First-principles data

At the rVV10 level, LuSc3C2F4 (Cm, #8) shows an atomic volume of 13.7 Å³/atom.
In experiments on Bi2Se2Te (alloy, R-3m), the band gap is 0.25 eV (ARPES at 10-80 K). At the PBEsol+D3(BJ) level, Bi2Se2Te (R3m) (remark: doubtful: the gap is so narrow that the bands may be crossed or inverted) shows a calculated band gap of 0.06 eV.
At the BLYP level, Ti3WAl2 (P4/mmm, #123) shows a formation energy of -0.31 eV atom⁻¹.
At the DFT-LDA level, RbK3Na2P2 (P3m1, #156) shows a reciprocal of the direction-averaged inverse hole effective mass of 0.975 m_0.
At the HSE06 hybrid DFT level, Pd5Ni (P4/mmm, #123) shows a net magnetic moment μ of 0.54 μB per atom.
According to rVV10, PoTeCl2 (C2/m) (remark: doubtful) has a reciprocal of the direction-averaged inverse hole effective mass of 1.833 m_0.
At the DFT-LDA level, CsRb2I3 (P-3m1, #164) shows a formation energy of -2.04 eV atom⁻¹.
At the r²SCAN0 level, KSrSb (P4/nmm, #129) (constrained to the KCaSb lattice) shows an absorption edge at α = 10 μm⁻¹ of 3.471 eV, a reflectance at 589 nm of 17.38 %, a n(589 nm) of 2.430, an extinction coefficient k at 589 nm of 0.000, a n(193 nm) of 1.168 and an extinction coefficient k at 193 nm of 1.678.